Hf<sub>3</sub>O<sub>8</sub>Sn (space group Immm) / HSE06@PBE / calculated band-gap energy 4.56 eV
AlAs<sub>2</sub>In<sub>2</sub>P (space group I-4m2), constrained to the In<sub>2</sub>GaPAs<sub>2</sub> lattice / HSE / calculated band-gap energy 1.51 eV
hexagonal TeZn (space group P6<sub>3</sub>mc), 3 GPa / HSE06@PBE / calculated band-gap energy 2.46 eV; vs observed: TeZn (P63mc): band gap = 2.3 eV (nanostructure, micro-photoluminescence of single nanowires at room temperature)
InNaSe<sub>2</sub> (space group R-3m) / optB88-vdW / calculated band-gap energy 0.86 eV
zinc-blende CSi, 20 GPa / GW (G0W0@PBEsol) / calculated band-gap energy 2.20 eV; vs observed: CSi (3C, F-43m) at ambient pressure: band gap = 2.2 eV (298 K)
Ba<sub>4</sub>S<sub>3</sub>Te (space group Pm-3m) / GGA-PBEsol / calculated band-gap energy 1.77 eV
Al<sub>2</sub>AsInSb<sub>2</sub> (space group I-4m2) / PBE0@PBE / calculated band-gap energy 1.61 eV
zinc-blende GaP (space group F-43m), 1 GPa / GW (G0W0@PBEsol) / calculated band-gap energy 2.03 eV; vs observed: GaP (sphalerite, F-43m) at ambient pressure: band gap = 2.24 eV (298 K)